As2In5P3 (space group R3m, No. 160), at 3 GPa / PBEsol / change in cell volume -4.257 %
MoSSe (space group P63mc) / LDA / cell volume per atom 18.2 Å³ per atom
IrNi3Sn4 (space group R3m, No. 160) / PBE / ΔHf -0.11 eV atom⁻¹
ilmenite-type GeMnO3, at 10 GPa / HSE06 / calculated min. direct gap 3.839 eV / maximum atom-resolved spin moment 4.541 μ_B [measured: GeMnO3 (R-3) at ambient pressure: ordered moment 4.6 μB (for Mn, 4.2 K, time-of-flight neutron powder diffraction)]